Compound & Space group & System & Method & Remark & Result & measured \\
\hline
InGaNSb & P3m1 & - & DFT-PBEsol & - & cell volume per atom 21 Å³ per atom & - \\
zinc-blende ZnSe (110) & F-43m, no. 216 & 6.0 Å thick film & DFT-PBEsol & - & electron affinity χ 3.7 eV & electron affinity 4.12 eV ((110) face, photoemission ionisation energy minus band gap) \\
orthorhombic pentatantalum trisilicide & Fmmm, no. 69 & - & optB88-vdW & - & N(E) within ~0.4 eV of E$_{F}$ 0.346 states/eV per atom & - \\
monoclinic Ge1 Sb4 Sn1 Te8 & Cm, no. 8 & 2D slab, number of layers: 2 & PBE+D3(BJ) & - & cleavage energy E$_{cl}$ 0.5 J/m² & - \\
α-divanadium pentoxide (010) & - & 11.5 Å thick film & DFT-HSE06 & - & valence band maximum below the vacuum level 7.6 eV & - \\
orthorhombic silver indium disulfide & Fdd2, no. 43 & neutral sulfur vacancy, -1% biaxial strain in the (110) plane, 32-atom supercell & PBE0@PBE & - & computed widest band gap in the vicinity of the Fermi level 2.227 eV; computed energy of the lowest unoccupied state relative to the highest occupied state 2.227 eV & undoped AgInS2 (chalcopyrite, I-42d): band gap 1.9 eV \\
Hf3ZrNb4N8 & P-6m2 & - & r2SCAN+D3(BJ) & - & N(E) within ~0.4 eV of E$_{F}$ 0.353 states/eV per atom & - \\
trigonal C2 Ge1 Si1 & P3m1, no. 156 & - & DFT-PBEsol & - & orientationally averaged electronic relative permittivity ε$_{r}$,∞ 7.581; n$_{∞}$ (orientational average) 2.753; birefringence (n$_{e}$ − n$_{o}$) 0.083 & - \\
monoclinic Ga3 Se2 Te1 & Cm, no. 8 & 2D slab, number of layers: 2 & PBE0@PBE & - & electron affinity χ 3.4 eV & - \\
rock-salt columbium carbide & Fm-3m, no. 225 & neutral oxygen in an interstitial position, 32 atoms/cell & DFT-PBE & - & N(E) within ~0.4 eV of E$_{F}$ 0.346 states/eV per atom & - \\
rhombohedral sodium bismuth disulfide (11-20) & R-3m, no. 166 & 8.1 Å thick film & HSE06@PBE & - & electron affinity χ 2.7 eV & - \\
monoclinic niobium diarsenide (100) & C2/m, no. 12 & 12.3 Å thick film & DFT (LDA) & - & work function φ 4.9 eV & - \\
rhombohedral indium sesquitelluride & R-3m, no. 166 & - & PBE+D3(BJ) & - & lattice parameter a 4.272 Å; cell length c 28.19 Å; ρ 6.848 g/cm³; average distance from each atom to its closest neighbor 2.942 Å; average spacing between neighboring layers 9.395 Å & a = 4.27, c = 29.65 Å (tetradymite type, high-pressure phase); In2Te3 (sphalerite, F-43m): density 5.8 g/cm³ (high-temperature form) \\
tetragonal lead zirconate titanate 50/50 & I4mm, no. 107 & substitutional fluorine impurity at the oxygen site (site 2 of 3), 1-in-18 replacement & DFT-HSE06 & - & computed widest band gap in the vicinity of the Fermi level 2.977 eV; computed energy of the lowest unoccupied state relative to the highest occupied state 0.000 eV & - \\
NbSeTe & P-6m2 & As substituting for Se (site 1 of 2), 1 in 12 & DFT-PBE & doubtful: it includes the strain energy of another functional's geometry & energy of substitution 1.3 eV & - \\
rhombohedral Al3 As1 Ga1 Sb3 (11-20) & R3m, no. 160 & 10.8 Å thick film & DFT-PBE & - & valence band maximum below the vacuum level 4.8 eV & - \\
rhombohedral As1 Bi1 In1 Sb1 & R3m, no. 160 & neutral antisite arsenic on the indium sublattice, 28 atoms/cell & DFT-PBE & - & N(E) within ~0.4 eV of E$_{F}$ 0.515 states/eV per atom & - \\
monoclinic silicon(IV) oxide (010) & Cc, no. 9 & 4.4 Å thick film & DFT-PBEsol & - & average distance from each atom to its closest neighbor 1.634 Å; slab thickness between the outermost nuclei 2.275 Å; minimum atomic pair distance r$_{min}$ 1.615 Å & - \\
trigonal Bi3 Ge1 Sc1 Te7 & P3m1, no. 156 & neutral tellurium vacancy (site 7 of 7), 36 atoms/cell & r2SCAN+rVV10 & doubtful: the moment doesn't fit the electron count, so bands are partly filled on this k-mesh & net spin magnetization integrated over the cell 1.337 Bohr magnetons; largest local spin magnetic moment μ$_{spin}$ 0.174 Bohr magnetons & - \\
monoclinic zinc tin trioxide (001) & C2/m, no. 12 & 5.9 Å thick film & SevenNet-0 (machine-learned potential) & - & surface formation energy 0.6 J/m² & - \\
trigonal Be1 S3 Zn2 (11-20) & P3m1, no. 156 & 7.3 Å thick film & HSE06@PBE & - & computed minimum direct energy gap 4.152 eV & - \\
B2 AuMg & Pm-3m, no. 221 & neutral antisite magnesium on the gold sublattice, 32 atoms/cell & DFT-PBEsol & - & N(E) within ~0.4 eV of E$_{F}$ 0.287 states/eV per atom & - \\
hexagonal Cr1 N3 Sr3 (0001) & P6$_{3}$/m, no. 176 & 7.9 Å thick film & DFT-PBEsol & doubtful & N(E) within ~0.2 eV of E$_{F}$ 0.334 states/eV per atom & - \\
tetragonal Hf1 O6 Sr2 Ti1 & P4mm, no. 99 & - & DFT-PBEsol & - & orientationally averaged electronic relative permittivity ε$_{r}$,∞ 4.975 & - \\